DFT results

Within HSE06, Cd2GeO4 (space group #139) is found to have a calculated minimum direct band gap of 3.026 eV and a median energy of optical transitions of 9.752 eV.

Within PBEsol, modified spinel Mg2SiO4 is found to have a cell volume per atom of 9.7 Å^3/atom. Experimentally, it has a volume of 9.63 Å³/atom (diffraction).

Within PBEsol, MnGe3S2Te2 (space group #166) is found to have a largest atomic spin magnetic moment of 4.232 μ_B.

Ta2CrFeRu2 (space group C2/m) (+1.5% uniaxial strain along [100]) was studied in MS-B86bl (remark: doubtful), where its net magnetic moment μ equals 0.20 μB/atom.

GaNbF8 (space group Amm2) (on the lattice of InNbF8) was studied in r2SCAN+D3(BJ), where its median energy of optical transitions equals 10.02 eV.

Within r2SCANh, RuCuF6 (space group #163) (on the lattice of RuAgF6) is found to have a net magnetic moment μ of 0.38 μB/atom.

RbInAsH (space group P63mc) was studied in r²SCAN, where its direction-averaged hole mass m_h (harmonic mean) equals 0.186 m0, its Voigt–Reuss–Hill shear modulus equals 19.41 GPa, its Hill-averaged Young's modulus equals 47.91 GPa, its C11 equals 67.02 GPa and its C12 equals 25.82 GPa.

CsBrF6 (space group R-3m) (-1.5% uniaxial strain along [0001]) was studied in PBEsol, where its E(ε) − E(0) equals 0.201 meV atom⁻¹ and its longitudinal stress in uniaxial tension (+) or compression (−) equals -0.214 GPa.

MgCu2SiTe4 (space group #121) was studied in r²SCAN, where its direction-averaged hole mass m_h (harmonic mean) equals 0.295 m0.

InAl5B2N8 (space group #156) was studied in WC, where its calculated VBM–CBM gap equals 1.24 eV.

Fe5Ga7 (space group #107) was studied in MS-PBEl, where its net magnetic moment μ equals 0.85 μB/atom.

W3Au (space group #223) was studied in r2SCAN+rVV10, where its cell volume per atom equals 15.9 Å^3/atom.

Within PBEsol, Hf2Mn6B (space group Fm-3m) is found to have a cell volume per atom of 12.5 Å^3/atom.

MgZr3P (space group #221) was studied in r²SCAN, where its incompressibility equals 99 GPa.

Within PBEsol, RbCrS2O8 (space group #147) is found to have a calculated VBM–CBM gap of 2.00 eV.

In4PAsSb2 (space group Aem2) was studied in r²SCAN, where its volumetric mass density equals 5.432 g/cm³, its nearest-neighbor distance averaged over all atoms equals 2.656 Å, its lattice parameter a equals 8.903 Å, its cell parameter along the b axis equals 8.880 Å and its cell parameter along the c axis equals 12.51 Å.

Mg2Pt9Ni (space group #123) was studied in PET-OMat-S (machine-learned potential), where its incompressibility equals 191 GPa.

CdHgSSe (space group #46) (+2% biaxial strain in the (001) plane) was studied in r²SCAN, where its E(ε) − E(0) equals 2.577 meV atom⁻¹ and its average in-plane stress (tensile positive) equals 0.772 GPa.

Within PBEsol, Sc2Hf5ZrN8 (space group #139) (-1% biaxial strain in the (110) plane) is found to have a near-Fermi-level density of states (DOS, window half-width ≈ 0.4 eV) of 0.278 states/eV per atom, an E(ε) − E(0) of 4.939 meV atom⁻¹ and an average in-plane stress (tensile positive) of -7.000 GPa.

TiPdNi2Ge2 (space group P4mm) was studied in HSE06, where its lowest zone-centre optic mode frequency (negative when imaginary) equals 76.01 cm^-1.

LaAuGa6 (space group #123) (+3% biaxial strain in the (001) plane) was studied in optB88-vdW, where its near-Fermi-level density of states (DOS, window half-width ≈ 0.2 eV) equals 0.304 states/eV per atom.

Within PET-OMat-S+D3(BJ) (machine-learned potential), U3Sb4 (space group I-43d) (+0.8% biaxial strain in the (111) plane) is found to have a cell volume per atom of 25.9 Å^3/atom. In the lab, unstrained U3Sb4 (I-43d) shows a volume of 26.87 Å³/atom (diffraction).

NiNbO3 (space group #167) was studied in SCAN, where its net magnetic moment μ equals 0.20 μB/atom.

PdIn5 (space group P4/mmm) (+0.75% uniaxial strain along [110]) was studied in HSE06, where its calculated VBM–CBM gap equals 0.00 eV.